In3Ca (Pm-3m, cubic) by DFT-PBEsol -> lattice constant a 4.635 Å, density 6.413 g/cm³, mean distance to the nearest neighbour 3.277 Å
VNaCs2I6 (P-3m1, trigonal), shear strain of +4.5% between the [1-100] and [0001] directions by MS2 (remark: doubtful: the cells may be in different spin or electronic states, so their differences needn't come from the stated change) -> largest spin moment on one atom 1.819 μB
RuCrMo2N4 (P-3m1, trigonal) by DFT (r2SCAN) -> lattice constant a 2.835 Å, lattice constant c 10.92 Å, density 8.761 g/cm³, mean distance to the nearest neighbour 2.107 Å
antifluorite K2ReCl6 (Fm-3m), -1.5% uniaxial strain along [001] by DFT-PBEsol (remark: not the ground state) -> net magnetic moment 0.33 μB per atom
PbS (Amm2, orthorhombic) by evGW@r²SCAN -> computed band gap 0.60 eV [experiment: PbS (phase not stated): band gap 0.41 eV (direct, bulk)]
AgBaPSe4 (I-4, tetragonal) by DFT (r2SCAN) (remark: doubtful: it relaxed to a cell whose proportions differ from the given one's by over 8%) -> mean electron effective mass 1.95 electron masses
C6H14N8NiO2 (P2_1/c, monoclinic), pressure: 2 GPa by rev-vdW-DF2 -> volume 8.0 Å³ per atom [experiment: C6H14N8NiO2 (P21/c) at ambient pressure: volume 8.97 Å³/atom (100 K, diffraction)]
SnFeMn2 (P4/mmm, tetragonal) by rMS-RPBEl (remark: doubtful) -> formation energy -0.01 eV per atom
NiAgCu5 (R3m), +2% biaxial strain in the (0001) plane, other dimensions held by hybrid DFT (HSE06) -> density of states within about 0.2 eV of the Fermi level 0.329 states/eV per atom, energy relative to the unstrained cell 9.245 meV/atom, mean in-plane stress, positive in tension 5.357 GPa
Al3In4Sb2As5 (R3m, rhombohedral), -1.6% biaxial strain parallel to (10-10) by DFT-PBEsol -> volume 27.2 Å³ per atom
CS2 (P4_2/mnm, tetragonal) by HSE06+D3 -> volume 31.0 Å³ per atom
BiSe2 (C2/m, monoclinic) by r²SCAN+D3(BJ) -> volume 27.8 Å³ per atom
Sn3Ge5Se2Te6 (Cm) by DFT (r2SCAN) (remark: doubtful: it includes the strain energy of another functional's geometry) -> formation energy -0.13 eV per atom
BeHg3Se2Te2 (Pmm2) by DFT-PBEsol -> volume 28.3 Å³ per atom
Ag2Si3 (P-3m1, trigonal) by DFT (r2SCAN) -> volume 18.5 Å³ per atom
PbCuMn2 (F-43m, cubic) by PBEsol+SOC -> net magnetic moment 0.11 μB per atom